DFT results

- Ni$_2$LiP$_2$ in I4/mmm, No. 139: PBEsol, harmonic PBEsol frequency of the lowest zone-center optical mode (imaginary given as negative) 169 cm^-1, highest Γ-point phonon frequency without LO-TO splitting (PBEsol) 496 cm^-1, lowest phonon frequency at cell-doubling q-points (PBEsol, negative if imaginary) 82 cm^-1, most negative imaginary-mode wavenumber calculated with the PBEsol functional (0 if none) 0 cm^-1, PBEsol highest phonon frequency ω$_{max}$ 496 cm^-1, average phonon frequency (PBEsol) 252 cm^-1
- Bi$_2$CsClF$_6$ in Imm2, No. 44: PBEsol, harmonic PBEsol frequency of the lowest zone-center optical mode (imaginary given as negative) 20 cm^-1, highest Γ-point phonon frequency without LO-TO splitting (PBEsol) 452 cm^-1, lowest phonon frequency at cell-doubling q-points (PBEsol, negative if imaginary) -14 cm^-1, most negative imaginary-mode wavenumber calculated with the PBEsol functional (0 if none) -14 cm^-1, PBEsol highest phonon frequency ω$_{max}$ 492 cm^-1
- rubidium metaborate (RbBO$_2$) in Fd$\bar{3}$m, No. 227: PBEsol, harmonic PBEsol frequency of the lowest zone-center optical mode (imaginary given as negative) 146 cm^-1, highest Γ-point phonon frequency without LO-TO splitting (PBEsol) 991 cm^-1, lowest phonon frequency at cell-doubling q-points (PBEsol, negative if imaginary) 83 cm^-1, most negative imaginary-mode wavenumber calculated with the PBEsol functional (0 if none) 0 cm^-1, PBEsol highest phonon frequency ω$_{max}$ 1018 cm^-1, average phonon frequency (PBEsol) 426 cm^-1
- AgYS$_2$ in R$\bar{3}$m, No. 166, element: Ag: PBEsol, harmonic PBEsol frequency of the lowest zone-center optical mode (imaginary given as negative) 42 cm^-1, highest Γ-point phonon frequency without LO-TO splitting (PBEsol) 273 cm^-1, lowest phonon frequency at cell-doubling q-points (PBEsol, negative if imaginary) -32 cm^-1, most negative imaginary-mode wavenumber calculated with the PBEsol functional (0 if none) -32 cm^-1, PBEsol highest phonon frequency ω$_{max}$ 297 cm^-1
- potassium tetraperoxoniobate (K$_3$Nb(O$_2$)$_4$) in I$\bar{4}$2m, No. 121: PBEsol, harmonic PBEsol frequency of the lowest zone-center optical mode (imaginary given as negative) 27 cm^-1, highest Γ-point phonon frequency without LO-TO splitting (PBEsol) 910 cm^-1, lowest phonon frequency at cell-doubling q-points (PBEsol, negative if imaginary) -24 cm^-1, most negative imaginary-mode wavenumber calculated with the PBEsol functional (0 if none) -24 cm^-1, PBEsol highest phonon frequency ω$_{max}$ 910 cm^-1; vs observed: highest zone-centre phonon = 840 cm⁻¹ (powder, room-temperature Raman)
- potassium hexachlorohafnate (K$_2$HfCl$_6$) in I4/m, No. 87: PBEsol, harmonic PBEsol frequency of the lowest zone-center optical mode (imaginary given as negative) 13 cm^-1, highest Γ-point phonon frequency without LO-TO splitting (PBEsol) 327 cm^-1, lowest phonon frequency at cell-doubling q-points (PBEsol, negative if imaginary) -14 cm^-1, most negative imaginary-mode wavenumber calculated with the PBEsol functional (0 if none) -14 cm^-1, PBEsol highest phonon frequency ω$_{max}$ 327 cm^-1
- NbTiSr$_2$O$_5$S in P4mm, No. 99: PBEsol, harmonic PBEsol frequency of the lowest zone-center optical mode (imaginary given as negative) 78 cm^-1, highest Γ-point phonon frequency without LO-TO splitting (PBEsol) 635 cm^-1, lowest phonon frequency at cell-doubling q-points (PBEsol, negative if imaginary) 42 cm^-1, most negative imaginary-mode wavenumber calculated with the PBEsol functional (0 if none) 0 cm^-1, PBEsol highest phonon frequency ω$_{max}$ 793 cm^-1, average phonon frequency (PBEsol) 295 cm^-1
- AlCu in Pm$\bar{3}$m, No. 221: PBEsol, harmonic PBEsol frequency of the lowest zone-center optical mode (imaginary given as negative) 254 cm^-1, highest Γ-point phonon frequency without LO-TO splitting (PBEsol) 254 cm^-1, lowest phonon frequency at cell-doubling q-points (PBEsol, negative if imaginary) -56 cm^-1, most negative imaginary-mode wavenumber calculated with the PBEsol functional (0 if none) -56 cm^-1, PBEsol highest phonon frequency ω$_{max}$ 328 cm^-1
- AcC$_6$ in P6/mmm, No. 191: PBEsol, harmonic PBEsol frequency of the lowest zone-center optical mode (imaginary given as negative) 108 cm^-1, highest Γ-point phonon frequency without LO-TO splitting (PBEsol) 1512 cm^-1, lowest phonon frequency at cell-doubling q-points (PBEsol, negative if imaginary) 52 cm^-1, most negative imaginary-mode wavenumber calculated with the PBEsol functional (0 if none) 0 cm^-1, PBEsol highest phonon frequency ω$_{max}$ 1535 cm^-1, average phonon frequency (PBEsol) 748 cm^-1
- Au$_2$Nb in P6/mmm, No. 191, element: Au: PBEsol, harmonic PBEsol frequency of the lowest zone-center optical mode (imaginary given as negative) 58 cm^-1, highest Γ-point phonon frequency without LO-TO splitting (PBEsol) 177 cm^-1, lowest phonon frequency at cell-doubling q-points (PBEsol, negative if imaginary) 47 cm^-1, most negative imaginary-mode wavenumber calculated with the PBEsol functional (0 if none) 0 cm^-1, PBEsol highest phonon frequency ω$_{max}$ 200 cm^-1, average phonon frequency (PBEsol) 134 cm^-1
- rock-salt holmium mononitride: PBEsol, harmonic PBEsol frequency of the lowest zone-center optical mode (imaginary given as negative) 164 cm^-1, highest Γ-point phonon frequency without LO-TO splitting (PBEsol) 164 cm^-1, lowest phonon frequency at cell-doubling q-points (PBEsol, negative if imaginary) 105 cm^-1, most negative imaginary-mode wavenumber calculated with the PBEsol functional (0 if none) 0 cm^-1, PBEsol highest phonon frequency ω$_{max}$ 587 cm^-1, average phonon frequency (PBEsol) 274 cm^-1
- Au$_2$SrSi$_2$ in I4/mmm, No. 139, element: Au: PBEsol, harmonic PBEsol frequency of the lowest zone-center optical mode (imaginary given as negative) 59 cm^-1, highest Γ-point phonon frequency without LO-TO splitting (PBEsol) 393 cm^-1, lowest phonon frequency at cell-doubling q-points (PBEsol, negative if imaginary) 52 cm^-1, most negative imaginary-mode wavenumber calculated with the PBEsol functional (0 if none) 0 cm^-1, PBEsol highest phonon frequency ω$_{max}$ 395 cm^-1, average phonon frequency (PBEsol) 157 cm^-1
- Be$_2$AuTi$_2$ in P4/mbm, No. 127, element: Au: PBEsol, harmonic PBEsol frequency of the lowest zone-center optical mode (imaginary given as negative) 83 cm^-1, highest Γ-point phonon frequency without LO-TO splitting (PBEsol) 609 cm^-1, lowest phonon frequency at cell-doubling q-points (PBEsol, negative if imaginary) -46 cm^-1, most negative imaginary-mode wavenumber calculated with the PBEsol functional (0 if none) -46 cm^-1, PBEsol highest phonon frequency ω$_{max}$ 609 cm^-1
- TcTiB$_4$ in Immm, No. 71: PBEsol, harmonic PBEsol frequency of the lowest zone-center optical mode (imaginary given as negative) 149 cm^-1, highest Γ-point phonon frequency without LO-TO splitting (PBEsol) 901 cm^-1, lowest phonon frequency at cell-doubling q-points (PBEsol, negative if imaginary) 99 cm^-1, most negative imaginary-mode wavenumber calculated with the PBEsol functional (0 if none) 0 cm^-1, PBEsol highest phonon frequency ω$_{max}$ 911 cm^-1, average phonon frequency (PBEsol) 496 cm^-1
- AlSmCaO$_4$ in I4mm, No. 107: PBEsol, harmonic PBEsol frequency of the lowest zone-center optical mode (imaginary given as negative) 130 cm^-1, highest Γ-point phonon frequency without LO-TO splitting (PBEsol) 780 cm^-1, lowest phonon frequency at cell-doubling q-points (PBEsol, negative if imaginary) -30 cm^-1, most negative imaginary-mode wavenumber calculated with the PBEsol functional (0 if none) -30 cm^-1, PBEsol highest phonon frequency ω$_{max}$ 838 cm^-1
- AcYCs$_2$S$_4$ in R$\bar{3}$m, No. 166: PBEsol, harmonic PBEsol frequency of the lowest zone-center optical mode (imaginary given as negative) 37 cm^-1, highest Γ-point phonon frequency without LO-TO splitting (PBEsol) 271 cm^-1, lowest phonon frequency at cell-doubling q-points (PBEsol, negative if imaginary) 20 cm^-1, most negative imaginary-mode wavenumber calculated with the PBEsol functional (0 if none) 0 cm^-1, PBEsol highest phonon frequency ω$_{max}$ 273 cm^-1, average phonon frequency (PBEsol) 139 cm^-1
- AlRbCs$_2$F$_6$ in Fm$\bar{3}$m, No. 225: PBEsol, harmonic PBEsol frequency of the lowest zone-center optical mode (imaginary given as negative) 46 cm^-1, highest Γ-point phonon frequency without LO-TO splitting (PBEsol) 546 cm^-1, lowest phonon frequency at cell-doubling q-points (PBEsol, negative if imaginary) 46 cm^-1, most negative imaginary-mode wavenumber calculated with the PBEsol functional (0 if none) 0 cm^-1, PBEsol highest phonon frequency ω$_{max}$ 605 cm^-1, average phonon frequency (PBEsol) 220 cm^-1
- CdCuKS$_2$ in I$\bar{4}$m2, No. 119, element: Cu: PBEsol, harmonic PBEsol frequency of the lowest zone-center optical mode (imaginary given as negative) -25 cm^-1, highest Γ-point phonon frequency without LO-TO splitting (PBEsol) 271 cm^-1, lowest phonon frequency at cell-doubling q-points (PBEsol, negative if imaginary) -35 cm^-1, most negative imaginary-mode wavenumber calculated with the PBEsol functional (0 if none) -35 cm^-1, PBEsol highest phonon frequency ω$_{max}$ 298 cm^-1
- MnTbN$_2$ in P4/mmm, No. 123: PBEsol, harmonic PBEsol frequency of the lowest zone-center optical mode (imaginary given as negative) 174 cm^-1, highest Γ-point phonon frequency without LO-TO splitting (PBEsol) 640 cm^-1, lowest phonon frequency at cell-doubling q-points (PBEsol, negative if imaginary) 42 cm^-1, most negative imaginary-mode wavenumber calculated with the PBEsol functional (0 if none) 0 cm^-1, PBEsol highest phonon frequency ω$_{max}$ 815 cm^-1, average phonon frequency (PBEsol) 341 cm^-1
- SrIr2As2 in I4/mmm: PBEsol, harmonic PBEsol frequency of the lowest zone-center optical mode (imaginary given as negative) 89 cm^-1, highest Γ-point phonon frequency without LO-TO splitting (PBEsol) 263 cm^-1, lowest phonon frequency at cell-doubling q-points (PBEsol, negative if imaginary) -19 cm^-1, most negative imaginary-mode wavenumber calculated with the PBEsol functional (0 if none) -19 cm^-1, PBEsol highest phonon frequency ω$_{max}$ 263 cm^-1
- ZnLi$_2$Si in F$\bar{4}$3m, No. 216, element: Zn: PBEsol, harmonic PBEsol frequency of the lowest zone-center optical mode (imaginary given as negative) 225 cm^-1, highest Γ-point phonon frequency without LO-TO splitting (PBEsol) 406 cm^-1, lowest phonon frequency at cell-doubling q-points (PBEsol, negative if imaginary) 81 cm^-1, most negative imaginary-mode wavenumber calculated with the PBEsol functional (0 if none) 0 cm^-1, PBEsol highest phonon frequency ω$_{max}$ 456 cm^-1, average phonon frequency (PBEsol) 264 cm^-1
- MgYCsTe$_3$ in Cmcm, No. 63, element: Cs: PBEsol, harmonic PBEsol frequency of the lowest zone-center optical mode (imaginary given as negative) 27 cm^-1, highest Γ-point phonon frequency without LO-TO splitting (PBEsol) 282 cm^-1, lowest phonon frequency at cell-doubling q-points (PBEsol, negative if imaginary) 15 cm^-1, most negative imaginary-mode wavenumber calculated with the PBEsol functional (0 if none) 0 cm^-1, PBEsol highest phonon frequency ω$_{max}$ 288 cm^-1, average phonon frequency (PBEsol) 112 cm^-1
- SnYGe in Cmcm, No. 63, element: Sn: PBEsol, harmonic PBEsol frequency of the lowest zone-center optical mode (imaginary given as negative) 66 cm^-1, highest Γ-point phonon frequency without LO-TO splitting (PBEsol) 205 cm^-1, lowest phonon frequency at cell-doubling q-points (PBEsol, negative if imaginary) 46 cm^-1, most negative imaginary-mode wavenumber calculated with the PBEsol functional (0 if none) 0 cm^-1, PBEsol highest phonon frequency ω$_{max}$ 207 cm^-1, average phonon frequency (PBEsol) 131 cm^-1
- Li3IrAl2 in P-3m1: PBEsol, harmonic PBEsol frequency of the lowest zone-center optical mode (imaginary given as negative) 143 cm^-1, highest Γ-point phonon frequency without LO-TO splitting (PBEsol) 438 cm^-1, lowest phonon frequency at cell-doubling q-points (PBEsol, negative if imaginary) 50 cm^-1, most negative imaginary-mode wavenumber calculated with the PBEsol functional (0 if none) 0 cm^-1, PBEsol highest phonon frequency ω$_{max}$ 450 cm^-1, average phonon frequency (PBEsol) 274 cm^-1